Calculated properties

| Formula | Symmetry | Case | Functional | Remark | Result | experimental value |
|---|---|---|---|---|---|---|
| ZnHg3MgTe5 | Imm2, orthorhombic | neutral zinc antisite on the mercury site (site 3 of 3), 30-atom cell, μi = μi(pure element) | PET-OMat-S+D3(BJ) (machine-learned potential) | - | formation energy -0.58 eV | - |
| PbLi3NaO4 | P-1, triclinic | - | PBEsol | - | calculated Eg 1.50 eV | - |
| WRuO4 | Cmmm | under -2% of biaxial strain in the (010) plane ({110} on the underlying tetragonal axes) | PBE | - | a-axis lattice constant 6.681 Å; lattice parameter b 6.964 Å; lattice parameter c 2.774 Å | - |
| ordered Mg0.25Zn0.75O | Pm, monoclinic | neutral zinc vacancy defect (site 3 of 3), supercell size: 32 atoms | PBE | - | total spin magnetic moment of the cell 1.997 μ_B; maximum atom-resolved spin moment 0.254 μ_B | - |
| Cs2GeCS | P-6m2 | (11-20) surface, 3.6 Å film | PBEsol | - | work function Φ 3.66 eV | - |
| Ga2In3PAs4 | Cm, monoclinic | neutral arsenic vacancy defect (next to 3 Ga and 1 In), supercell size: 30 atoms | PBE+D3 | - | calculated ε(lowest unoccupied) − ε(highest occupied) 0.000 eV | - |
| YSb | - | (001) film, ca. 9 Å thick, outermost yttrium exchanged for lanthanum | PBE | - | work function Φ 3.39 eV | - |
| monoclinic Ga2S3 (010) | - | t_film = 6.6 Å | PBE+D3(BJ) | - | E_vac − E_CBM 3.91 eV | - |
| ZnCdMg2O4 (11-20) | R3m, rhombohedral | t_film = 6.2 Å | PBE | - | E_vac − E_CBM 4.08 eV | - |
| SrMgCuSb2 | P3m1 | Ge substituting for Sb (next to 1 Cu and 3 Mg), 1 in 12 | PBEsol | - | a-axis lattice constant 4.415 Å; lattice parameter c 7.855 Å; mean distance between the dopant and its 4 nearest neighbours 2.585 Å; volume change per atom -1.174 % | - |
| cubic Laves phase Fe2Hf | - | neutral hafnium antisite on the iron site, 24-atom supercell, Hf-rich conditions | PBE | - | formation energy 0.85 eV | - |
| TaN | P63/mmc | C substituting for N, 1 in 18 | r²SCAN | - | substitution energy 1.12 eV | - |
| InTl | R-3m, rhombohedral | - | PET-MAD-S 1.6 (machine-learned potential) | - | ΔEf 0.01 eV/atom | - |
| Ta2NbGe3Si3 | C2 | (001) surface, 6.7 Å film | PBE | doubtful: it includes the strain energy of another functional's geometry | surface energy per unit area 2.05 J m-2 | - |
| VTaH (010) | Cm, monoclinic | t_film = 6.4 Å | MACE-MPA-0 (machine-learned potential) | - | surface energy per unit area 2.47 J m-2 | - |
| TiTaSi4 | - | (110) film, about 8 Å thick (on the ordered crystal's own axes), with Ge for the outermost Si | PBEsol | - | work function Φ 4.26 eV | - |
| W2S5O | I4/mmm, tetragonal | - | PBEsol | doubtful: the cell and its end members may not have kept one structure | excess enthalpy over a mechanical mixture of Pm-3m WO3 and Pm-3m WS3 42.29 meV/atom | - |
| ordered W0.6Mo0.4 (010) | Fmmm, orthorhombic | t_film = 6.7 Å | PBEsol | - | surface energy per unit area 3.46 J m-2 | - |
| zinc-blende GaN (110) | F-43m, cubic | t_film = 9.5 Å | PBE | - | E_vac − E_VBM 5.67 eV | GaN (P63mc): ionisation energy = 7.5 eV (p-type; sum of electron affinity and band gap) |
| orthorhombic MgLiN (001) | - | t_film = 10.0 Å | HSE06@PBE | - | calculated minimum vertical band gap 1.463 eV | bulk MgLiN (alloy, Fm-3m): band gap = 3.3 eV |
| Al2InP2As | Imm2, orthorhombic | - | PBE0@PBE | - | calculated minimum vertical band gap 2.538 eV | - |
| CaLi6Cl8 | Fm-3m, cubic | lead replacing lithium, on 1 of 12 sublattice sites | LDA | - | mean distance between the dopant and its 6 nearest neighbours 2.979 Å; volume change per atom 11.44 % | - |
| SnCd2S3 | P2_1/m, monoclinic | - | PET-MAD-S 1.6 (machine-learned potential) | - | ΔEf -0.63 eV/atom | - |
| TiIn | P4/mmm | (110) surface, 10.5 Å film | PBE+rVV10L | - | density of electronic states g(E) within roughly 0.2 eV on either side of the Fermi level 0.995 states/eV per atom | - |
| ZnZr | Pmma, orthorhombic | - | MACE-MPA-0 (machine-learned potential) | doubtful: the cell and its end members may not have kept one structure | enthalpy of mixing ΔH_mix with respect to pure P63/mmc zirconium and P63/mmc zinc -282.1 meV/atom | - |
| AgLiNa3Cl3Br2 (100) | Imm2, orthorhombic | t_film = 7.9 Å | WC | - | E_vac − E_VBM 5.30 eV | - |
| Sn2MgO3 | Cmc2_1, orthorhombic | sheet, 1-layer slab | PBE+D3(BJ) | - | ΔEf -1.64 eV/atom | - |
| V2Nb3TaC6 (100) | C2/m, monoclinic | t_film = 9.2 Å | PBEsol | - | calculated Eg 0.00 eV | - |
| MnP-type NiSi | Pnma | (001) surface, 13.8 Å film | PET-OMat-S (machine-learned potential) | - | surface energy per unit area 1.80 J m-2 | - |
| R8 Ge | - | arsenic on a lattice site (site 2 of 2), on 1 of 32 sublattice sites | PBEsol | - | substitution energy 0.21 eV | - |
| MgCd2ZnTe3Se | P1 | - | PBE0@PBE | - | calculated Eg 2.59 eV | - |
| Ag4NaBr5 (100) | C2/m, monoclinic | t_film = 6.0 Å | LDA | - | E_vac − E_CBM 4.84 eV | - |